Computed values

With DFT-r2SCAN, we obtain for Hf2PbGeO8 (Cmm2) (on the lattice of Hf2SnGeO8) a mean nearest-neighbor separation of 1.958 Å and a mean distance d_avg of the 6 nearest atoms from the Pb site of 2.134 Å. Calculations on MoRh6Al (P4/mmm) with DFT-PBEsol yield a K0 of 274 GPa. With HSE12, we obtain for tetragonal Sr₂CdMoO₆ (I4/m, tetragonal) a theoretical smallest direct gap of 4.252 eV. Calculations on scheelite-type ZrSiO₄ (+2.4% isotropic strain within the (001) plane) with DFT-r2SCAN yield a softest optical mode frequency at q = 0 (negative if unstable) of 194.8 cm⁻¹. With PET-OMat-S (machine-learned potential), we obtain for monoclinic Ca₃AlGaAs₄ (C2, monoclinic) a K0 of 48 GPa. Calculations on rhombohedral NaHSe (R3̄m, rhombohedral) with DFT (LDA) yield a mean atomic volume of 17.5 A^3/atom. With RS-DDH, we obtain for monoclinic ScGaN₂ (P2/m, monoclinic) (-1.2% isotropic strain within the (100) plane) a theoretical band-gap energy of 2.35 eV. With PET-OMat-S (machine-learned potential), we obtain for monoclinic Sn₂Ge₂S₃Se (Cm, monoclinic) (+1% isotropic strain within the (001) plane) a mean atomic volume of 24.6 A^3/atom. Calculations on hexagonal RbKNaSb (P6₃mc, hexagonal) with r²SCAN0 yield a theoretical smallest direct gap of 1.692 eV. Calculations on monoclinic Cu₂Al₂Se₃S (Pm, monoclinic) with DFT-r2SCAN yield a mean atomic volume of 25.7 A^3/atom. With DFT-HSE06, we obtain for tetragonal VAgGa (P4/nmm, tetragonal) a formation energy of -0.16 eV per atom. Calculations on trigonal HfSnS₂Se₂ (P3̄m1, trigonal) with r²SCAN+D3(BJ) yield a mean atomic volume of 23.9 A^3/atom. With DFT-HSE06, we obtain for rhombohedral InS (R3̄m, rhombohedral) a theoretical band-gap energy of 1.64 eV. In the lab, InS (orthorhombic, Pnnm) shows a band gap of 1.9 eV. Calculations on orthorhombic Rb₂AsPSe₆ (Imm2, orthorhombic) with DFT-HSE06 (remark: doubtful) yield a directionally averaged hole effective mass (harmonic mean) of 0.914 m0. With CAM-B3LYP, we obtain for rhombohedral AuCoS₂ (R3̄m, rhombohedral) a mean atomic volume of 17.1 A^3/atom. With MACE-MPA-0+D3(BJ) (machine-learned potential), we obtain for tetragonal Na₂S (P4₂/mnm, tetragonal) a mean atomic volume of 26.2 A^3/atom. Measurements on Na2S (Fm-3m) find a volume of 23.39 Å³/atom (diffraction). Calculations on Ta2W2Ag (I4/mmm) with vdW-DF2 (remark: doubtful: it relaxed to a cell whose proportions differ from the given one's by over 8%) yield a softest optical mode frequency at q = 0 (negative if unstable) of 74.75 cm⁻¹. Calculations on trigonal RbAg₃Se₂ (P3̄m1, trigonal) (same cell size and shape as CsAg₃Se₂) with DFT-r2SCAN yield a mean nearest-neighbor separation of 2.719 Å and a mean distance d_avg of the 6 nearest atoms from the Rb site of 3.736 Å. With r²SCAN+D3(BJ)-ATM, we obtain for monoclinic CaZrSi₂O₇ (C2, monoclinic) a theoretical band-gap energy of 5.36 eV. Calculations on rhombohedral MgPb₃Se₃Te (R3m, rhombohedral) with DFT-PBEsol yield a mean atomic volume of 30.4 A^3/atom. Calculations on tetragonal Na₂MgSiTe₄ (I4̄2m, tetragonal) (same cell size and shape as Na₂MgSiSe₄) with DFT-PBEsol (remark: without LO-TO splitting) yield a highest optical phonon frequency at Γ of 365 cm⁻¹. With SOGGA11-X, we obtain for LiNbO3-type MgSnO₃ a theoretical band-gap energy of 6.19 eV. In the lab, MgSnO3 (phase not stated) shows an optical gap of 3.38 eV (film, direct allowed, spray-deposited from 1:1 Mg:Sn solution, annealed at 500 C, Tauc plot). Calculations on SnZnSe2 (R3m) (on the lattice of SnZnS2) with DFT-HSE06 yield a theoretical smallest direct gap of 1.084 eV. With PET-OMat-S (machine-learned potential), we obtain for hexagonal BaIn₂ (P6/mmm, hexagonal) a K0 of 27 GPa.